DFT results

[BLYP+D3] α-Ga2O3, neutral O vacancy (V_O), 40-atom cell, Ga-rich (remark: doubtful: it includes the strain energy of another functional's geometry): defect formation energy = 1.36 eV
[DFT-PBEsol] Pd6CoMn (space group No. 123): volume = 14.0 Å³/atom
[r²SCAN+rVV10] ilmenite-type NbLiO3(0001) surface (space group No. 148), 14.2 Å film: surface energy = 0.48 J/m2
[DFT-PBE] ordered W0.125Mo0.875N (space group No. 10): lattice constant a = 4.957 Å, lattice constant b = 2.857 Å, lattice constant c = 11.44 Å, β of the conventional cell = 90.00 °
[DFT-PBE] NaYAgIn (space group P4mm), (110) surface, 5.1 Å film (remark: doubtful): density of states within about 0.2 eV of the Fermi level = 0.425 states/eV per atom
[DFT (LDA)] Zn2Cd2S3Se (space group No. 25), neutral Cd vacancy (V_Cd) (next to 2 S and 2 Se), 32-atom cell, from the pure elements: defect formation energy = 3.16 eV
[DFT (r2SCAN)] MgZnTe2 (space group R3m), (11-20) surface, 6.6 Å film: surface energy = 0.36 J/m2
[HSE06@PBE] InB5N6 (space group No. 8): calculated band gap = 1.97 eV
[hybrid DFT (HSE06)] SnTiHf2O8 (space group No. 3): calculated band gap = 4.72 eV
[optB88-vdW] Zr3GeO8 (space group No. 65), neutral H interstitial defect (H_i), 24-atom cell, from the pure elements (remark: doubtful: it includes the strain energy of another functional's geometry): defect formation energy = 1.05 eV
[MACE-MPA-0 (machine-learned potential)] AlCo(11-20) surface (space group No. 187), 6.8 Å film: surface energy = 1.94 J/m2
[optB88-vdW] zincblende AlAs (space group No. 216), neutral Al antisite on the As site (Al_As), 32-atom cell, Al-rich (remark: doubtful: it includes the strain energy of another functional's geometry): defect formation energy = 2.51 eV
[PBE+D3(BJ)] BiSbSe3 (space group R3m), neutral Sb-on-Se antisite (next to 3 Sb), under -0.5% of biaxial strain in the (0001) plane, 35-atom cell: mean outward shift of the defect site's first shell of neighbours = -0.062 Å, largest shift of a host atom = 0.114 Å
[DFT-PBEsol] BSbO4 (space group No. 141), Mo dopant on a Sb site (Mo_Sb), 25% Mo: net spin moment of the cell = 0.969 μB, largest spin moment on one atom = 0.525 μB
[DFT (LDA)] AlAgSSe(010) surface (space group No. 9), 12.2 Å film (remark: doubtful: it includes the strain energy of another functional's geometry): surface energy = 0.52 J/m2
[DFT-PBEsol] Al2NAs (space group No. 156): lattice constant a = 3.522 Å, lattice constant c = 5.950 Å, density = 3.713 g/cm³, mean distance to the nearest neighbour = 2.054 Å, mean distance from As to its 4 nearest neighbours = 2.367 Å
[MACE-MPA-0 (machine-learned potential)] HfZr2CN2 (space group P3m1), O substituting for N (next to 3 Hf and 3 Zr), 1 in 8: substitution energy = -1.64 eV
[DFT (LDA)] ordered GeSe0.75Te0.25, sheet (remark: doubtful: the k-mesh, or the interpolation on it, may be too coarse): ionization energy = 4.44 eV
[PET-MAD-S 1.6 (machine-learned potential)] Zn2HgSeTe2 (space group No. 44) (remark: without LO-TO splitting): top optical phonon = 195 cm-1
[PBEsol+D3] Mg3P2(11-20) surface (space group No. 164), 6.2 Å film: electron affinity = 3.84 eV
[DFT-PBE] ordered Sn0.5Si0.5O2, (100) film, about 9 Å thick (on the ordered crystal's own axes), with Se for the outermost O: electron affinity = 4.68 eV
[mBJ] CdPbSSe (space group No. 156): calculated widest gap near the Fermi level = 1.308 eV, calculated gap between filled and empty levels = 1.308 eV
[PET-MAD-S 1.6+D3(BJ) (machine-learned potential)] AuAgK4P2 (space group No. 12): shear modulus (Hill average) = 13.43 GPa, Young's modulus (Hill average) = 34.67 GPa, highest zone-centre vibration of the computed cell = 304.9 cm⁻¹, energy of mixing from K2AuP and K2AgP in the Cmcm structure = -5.432 meV/atom, Poisson's ratio (Hill average) = 0.291, longitudinal speed of sound in a polycrystal = 3.357 km/s
[DFT-PBE] PtHfGe2(100) surface (space group No. 31), 5.8 Å film (remark: doubtful): density of states within about 0.2 eV of the Fermi level = 0.291 states/eV per atom
[HSE06@PBE] In2GeSiO7 (space group Cm): calculated widest gap near the Fermi level = 3.944 eV, calculated gap between filled and empty levels = 3.944 eV
[LAK] CuAl (space group No. 123): density of states within about 0.4 eV of the Fermi level = 0.277 states/eV per atom, Drude plasma energy (mean over directions) = 7.465 eV, Drude plasma energy (in the basal plane) = 6.929 eV, Drude plasma energy (along c) = 8.434 eV, resistivity times mean free path, ρλ (mean over directions) = 9.562 10⁻¹⁶ Ω m², resistivity times mean free path, ρλ (in the basal plane) = 10.95 10⁻¹⁶ Ω m²
[HSE06@PBE] MgCd2Te3 (space group P3m1), (11-20) surface, 9.3 Å film: ionization energy = 5.93 eV
[DFT (LDA)] NiCo3Si8 (space group No. 221), neutral Co vacancy (V_Co), 24-atom cell: density of states within about 0.4 eV of the Fermi level = 0.275 states/eV per atom
[PET-OMat-S (machine-learned potential)] Al3NPAs (space group P3m1), (11-20) surface, 5.5 Å film: surface energy = 0.54 J/m2
[DFT-PBEsol] Ru (space group Fm-3m), (111) surface, 8.8 Å film: calculated band gap = 0.00 eV; vs measured: bulk Ru (P63/mmc): band gap 0 eV (a metal, no gap)
[hybrid DFT (HSE06)] GeBi2Te4 (space group No. 166), sheet, 2 layers: calculated smallest direct gap = 0.980 eV; vs measured: bulk GeBi2Te4 (R-3m): band gap 0.2 eV
[PBE+D3(BJ)] ordered Zr0.5Ti0.5S3 (space group No. 6): lattice constant a = 4.995 Å, lattice constant b = 3.493 Å, lattice constant c = 8.772 Å, density = 3.623 g/cm³, mean distance to the nearest neighbour = 2.300 Å, β of the conventional cell = 97.01 °